PBEsol+DMFT predicts that wolframite-type NiMoO4 [P2/c] has a calculated energy band gap of 2.42 eV. In experiments on it, the band gap is 1.7 eV (polycrystal, 295 K, optical reflectance edge).
RS-DDH gives chalcopyrite silver gallium disulfide [I-42d] (-0.8% biaxial strain in the (110) plane) a calculated energy band gap of 2.21 eV. As measured, unstrained AgGaS2 (I-42d) has a band gap of 2.73 eV.
rSCAN predicts that La2Ni4CuSi3 [P-4m2] has an average DOS within approximately ±0.2 eV of the Fermi level of 0.656 states/eV per atom.
DFT-PBEsol gives CrGaB2O6 [R-3] (+2.25% uniaxial strain along [0001]) a cell length a of 4.562 angstrom, a lattice constant c of 14.49 angstrom, a crystallographic density D_x of 4.567 g cm⁻³, an average nearest-neighbour interatomic distance of 1.506 angstrom, a shortest Cr–X distance (X in the first shell) of 1.996 angstrom and a longest Cr bond length in the first coordination shell of 1.996 angstrom.
PET-OMat-S+D3(BJ) (machine-learned potential) predicts that Cd2Zn3S2Te3 [R3m] (-2% biaxial strain in the (0001) plane) has a V/N of 26.3 Å³ per atom.
DFT-r2SCAN predicts that KAlSeTe [P21] has a m_h* (harmonic average over directions) of 1.330 m₀ and an energy per atom referenced to the I212121 atomic arrangement of -12.64 meV atom⁻¹.
MS-PBEl predicts that Co4Ni3Ga [I4/mmm] (on the lattice of Pt4Ni3Ga) has a total magnetic moment per atom of 1.13 μB per atom.
DFT-HSE06 predicts that NbSiSe [P4/nmm] has an average DOS within approximately ±0.2 eV of the Fermi level of 0.287 states/eV per atom.
DFT (LDA) gives Ti3NbNi2 [P4/mmm] an average DOS within approximately ±0.2 eV of the Fermi level of 1.261 states/eV per atom.
DFT-r2SCAN predicts that NbW8 [I4/mmm] (+1.5% biaxial strain in the (001) plane) has an average DOS within approximately ±0.2 eV of the Fermi level of 0.369 states/eV per atom, an E_strain of 12.11 meV atom⁻¹ and a mean biaxial stress (tension positive) of 8.044 GPa.
DFT-r2SCAN gives Mg2RuH6 [Fm-3m] a calculated direct band gap of 3.504 eV.
DFT-PBEsol predicts that Sr4AuCd3 [Pmm2] (remark: doubtful: it relaxed to a cell whose proportions differ from the given one's by over 8%) has an average DOS within approximately ±0.2 eV of the Fermi level of 0.853 states/eV per atom, a shear modulus (VRH average) of 10.11 GPa, a VRH-averaged elastic modulus E of 27.12 GPa, a Poisson's ratio (Hill) of 0.341, a polycrystalline longitudinal sound velocity of 2.721 km/s and a polycrystalline transverse sound velocity of 1.336 km/s.